DFT results

Crystal, Symmetry, Case, Functional, Remark, Result, measured
NiFeS4, P21/c, -, HSE06, -, largest atomic moment 1.47 μB; magnetisation 0.00 T; lead of parallel spins over the best other order -37 meV per magnetic atom, -
BaHPO4·H2O, "P1, #1", -, HSE06, -, calculated least direct gap 7.48 eV, -
Br2 Cs2 Hg3 I6, "Cm, #8", -, r²SCAN, -, density 4.89 g/cm³; energy above competing phases 10 meV/atom; cohesive energy 1.87 eV/atom, -
Ir5 P2 Y2, "R-3m, #166", -, r²SCAN, -, volume 16.6 Å³ per atom, -
Al3 H12 O12 V1, "R-3, #148", -, r2SCAN+rVV10, -, volume 7.0 Å³ per atom, -
Li3 N2 Zr1, "P-3m1, #164", -, r²SCAN, -, volume 8.9 Å³ per atom, -
NaYPt, F-43m, -, GGA-PBE, -, magnetic moment 0.00 μB per atom, -
W2Te3S, R3m, -, HSE06, -, calculated band gap 1.18 eV, -
Lu8 O16 Sr3 Yb1, "Pm, #6", -, HSE06, -, volume 13.9 Å³ per atom, -
As1 Co1 Mn1 O6, "P4_2nm, #102", -, GGA-PBE, -, density 5.65 g/cm³; energy above competing phases 2 meV/atom; cohesive energy 4.66 eV/atom, -
Na2CeCl6, R-3, -, r2SCAN+rVV10, -, volume 27.2 Å³ per atom, -
HoAlS3, R32, -, r2SCAN+rVV10, -, density 4.59 g/cm³; energy above competing phases 136 meV/atom, -
beta-Zr2N2S, -, -, GGA-PBE, -, magnetic moment 0.00 μB per atom, -
P2 Sb1 Th2, "P4/nmm, #129", -, rev-vdW-DF2, -, magnetic moment 0.00 μB per atom, -
ZnHfO3, R3c, -, r²SCAN, -, density 8.40 g/cm³; energy above competing phases 70 meV/atom; cohesive energy 6.14 eV/atom, -
Cr1 Li1 S2, "R-3m, #166", -, r²SCAN, -, shear modulus 44 GPa; Young's modulus 108 GPa, -
Co6NiPd, P63/mmc, -, r²SCAN, -, magnetic moment 1.52 μB per atom, -
O32 Pb7 Sr16 Ti1, "P2/m, #10", -, r²SCAN, -, formation energy -2.38 eV per atom, -
Cr10 O16 Sr3, "Pmm2, #25", -, r2SCAN+U, the magnetic order is undecided, largest atomic moment 3.00 μB; magnetisation 0.00 T; size of the spin polarisation at Fermi level 1 %; lead of parallel spins over the best other order -83 meV per magnetic atom, -
Pa2 Ru2 Sn1, "P4/mbm, #127", -, r²SCAN, -, density 12.61 g/cm³; energy above competing phases -12 meV/atom; cohesive energy 6.33 eV/atom; states at Fermi level 0.78 per eV per atom, -
α-BBO, -, -, r²SCAN, -, magnetic moment 0.00 μB per atom, -
Gd2YAl3WO12, P1, -, r2SCAN+U, the magnetic order is undecided, magnetisation 0.78 T; lead of parallel spins over the best other order 0.0 meV per magnetic atom, -
lithium boron nitride (Li3BN2), "C2/m, #12", -, r²SCAN, -, volume 9.2 Å³ per atom, Li3BN2 (P42/mnm): volume 9.45 Å³/atom (diffraction)
Cl1 Cu3 I2, "C2/m, #12", -, HSE06+D3, -, calculated least direct gap 2.94 eV; density 5.61 g/cm³; energy above competing phases 31 meV/atom, -
As2 Ba1 Mn1 Ni1, "P4/nmm, #129", -, r²SCAN, -, formation energy -0.86 eV per atom, -
CdB6O10, C2, -, HSE06, -, magnetic moment 0.00 μB per atom, -
Mg1 N2 Sr1 Zn1, "P3m1, #156", -, r²SCAN, -, density 4.93 g/cm³; energy above competing phases 18 meV/atom; cohesive energy 3.59 eV/atom, -
Fe3 Na2 O6 Tl1, "P1, #1", -, HSE06, -, calculated band gap 3.89 eV, -
beta-potassium ditelluride, -, -, r2SCAN+rVV10, -, volume 40.6 Å³ per atom, volume 42.70 Å³/atom (diffraction)
Li5Al3V2O10, C2/m, element: V, PBEsol+U+V, -, mean U by linear response 5.71 eV; mean V to the ligands by linear response 0.95 eV; d share of the valence-band top by PBEsol+U+V 48 %, -
FeS, R3m, -, r2SCAN+rVV10, -, largest atomic moment 3.27 μB; magnetisation 0.00 T; size of the spin polarisation at Fermi level 0.0 %; lead of parallel spins over the best other order -153 meV per magnetic atom, FeS (P-62c): ordered moment 3.21 μB (for Fe)
Fe4 Li3 Mo1 O8, "C2/m, #12", -, r2SCAN+U, -, calculated band gap 0.77 eV, -